According to DFT-HSE06, In3Al2AsSb4 in I-4m2 has a calculated largest spacing between adjacent energy levels near the Fermi level of 0.663 eV and a calculated E_gap (HOMO-LUMO) of 0.663 eV. According to DFT-r2SCAN, ordered Cd0.4Zn0.6Se in I-4m2 has a calculated largest spacing between adjacent energy levels near the Fermi level of 1.383 eV and a calculated E_gap (HOMO-LUMO) of 1.383 eV. According to HISS, Cd1 Cu2 S1 Sn1 Te3 in Cm (remark: doubtful) has a calculated largest spacing between adjacent energy levels near the Fermi level of 1.195 eV. According to DFT-PBEsol, a neutral Ga vacancy (site 2 of 3) in Ga2AlP3 in P-4m2 (48-atom cell) has a calculated largest spacing between adjacent energy levels near the Fermi level of 1.272 eV and a calculated E_gap (HOMO-LUMO) of 0.000 eV. At the RS-DDH level, Ga6P4AsSb in Pm shows a calculated largest spacing between adjacent energy levels near the Fermi level of 0.955 eV and a calculated E_gap (HOMO-LUMO) of 0.955 eV. According to DFT-PBEsol, a neutral Cs-on-K antisite defect (CsK) in Cs1 K2 O8 P2 Sc1 in P-3m1 (supercell of 28 atoms) has a calculated largest spacing between adjacent energy levels near the Fermi level of 4.218 eV and a calculated E_gap (HOMO-LUMO) of 4.218 eV. According to DFT (LDA), a neutral H interstitial defect (H_{i}) in Nb1 O5 Ta1 in Cc (supercell of 28 atoms) has a calculated largest spacing between adjacent energy levels near the Fermi level of 2.802 eV and a calculated E_gap (HOMO-LUMO) of 0.165 eV. According to DFT-HSE06, In substituting for Al in LuAlO3 in Imma (1 in 8) has a calculated largest spacing between adjacent energy levels near the Fermi level of 6.033 eV and a calculated E_gap (HOMO-LUMO) of 6.033 eV. At the HSE03 level, substitutional Pb on the Ga site (PbGa) in Ga2 O7 Si2 in P2_1/c (sublattice concentration 1/8) shows a calculated largest spacing between adjacent energy levels near the Fermi level of 2.414 eV, a calculated E_gap (HOMO-LUMO) of 0.998 eV, a total magnetic moment per cell of 1 Bohr magnetons and a largest on-site spin moment of 0.194 Bohr magnetons. According to DFT-HSE06, Al2 As2 Ga1 Sb1 in P1 has a calculated largest spacing between adjacent energy levels near the Fermi level of 0.817 eV and a calculated E_gap (HOMO-LUMO) of 0.817 eV. At the DFT-PBEsol level, substitutional Pb on the In site (PbIn) in In1 Na1 Se2 in R-3m (sublattice concentration 1/7) (remark: doubtful: the moment doesn't fit the electron count, so bands are partly filled on this k-mesh) shows a calculated largest spacing between adjacent energy levels near the Fermi level of 0.756 eV and a calculated E_gap (HOMO-LUMO) of 0.000 eV. As measured, O2 Si1 (amorphous, fused silica) has a band gap of 9.0 eV (298 K). At the DFT-PBEsol level, O2 Si1 in Cmc2_1 shows a calculated largest spacing between adjacent energy levels near the Fermi level of 5.531 eV and a calculated E_gap (HOMO-LUMO) of 5.531 eV. According to DD-PBE0, substitutional S on the O site (SO) (next to 4 La) in La2 Nb1 O5 in I4/m (sublattice concentration 1/20) has a calculated largest spacing between adjacent energy levels near the Fermi level of 2.966 eV and a calculated E_gap (HOMO-LUMO) of 2.966 eV. At the DFT-PBEsol level, the neutral B vacancy (VB) in B2 Cu1 O6 Sn1 in P-1 (supercell of 30 atoms) shows a calculated largest spacing between adjacent energy levels near the Fermi level of 1.870 eV and a calculated E_gap (HOMO-LUMO) of 0.164 eV. According to TASK, the neutral P vacancy (VP) (site 2 of 2) in ordered InP0.5As0.5 in Cc (supercell of 32 atoms) (remark: doubtful) has a calculated largest spacing between adjacent energy levels near the Fermi level of 0.541 eV. When O3 V1 Y1 (Pnma) is measured, the band gap is 1.5 eV (orthorhombic perovskite, G-type spin and C-type orbital order, single crystal, 10 K, reflectivity with Kramers-Kronig analysis). According to DFT-HSE06, O3 V1 Y1 in Pnma (remark: doubtful) has a calculated largest spacing between adjacent energy levels near the Fermi level of 2.399 eV. At the DFT-PBEsol level, substitutional Sb on the As site (SbAs) in As1 Cu1 O4 Tl2 in P2_1 (sublattice concentration 1/4) shows a calculated largest spacing between adjacent energy levels near the Fermi level of 1.468 eV and a calculated E_gap (HOMO-LUMO) of 1.468 eV. At the DFT-r2SCAN level, monoclinic Ba2CoSi2O7 shows a calculated largest spacing between adjacent energy levels near the Fermi level of 2.082 eV and a calculated E_gap (HOMO-LUMO) of 2.082 eV. According to DFT-PBEsol, CsCaAt3 in Cmcm has a calculated largest spacing between adjacent energy levels near the Fermi level of 2.667 eV and a calculated E_gap (HOMO-LUMO) of 2.667 eV. In the lab, Fe2 O5 Ti1 (pseudobrookite, Cmcm) shows a band gap of 2.3 eV. According to N12, Fe2 O5 Ti1 in C2/c has a calculated largest spacing between adjacent energy levels near the Fermi level of 0.427 eV and a calculated E_gap (HOMO-LUMO) of 0.427 eV. At the HSEsol level, beta-Sr2SiO4 shows a calculated largest spacing between adjacent energy levels near the Fermi level of 6.171 eV and a calculated E_gap (HOMO-LUMO) of 6.171 eV. According to DD-RSH-CAM, Li4Ca3Si2N6 in C2/m has a calculated largest spacing between adjacent energy levels near the Fermi level of 4.460 eV and a calculated E_gap (HOMO-LUMO) of 4.460 eV. At the TASK level, beta-SeO2 shows a calculated largest spacing between adjacent energy levels near the Fermi level of 4.730 eV and a calculated E_gap (HOMO-LUMO) of 4.730 eV. According to HSEsol, substitutional In on the Tl site (InTl) in CrVO4-type TlPO4 (sublattice concentration 1/6) has a calculated largest spacing between adjacent energy levels near the Fermi level of 2.675 eV and a calculated E_gap (HOMO-LUMO) of 2.675 eV.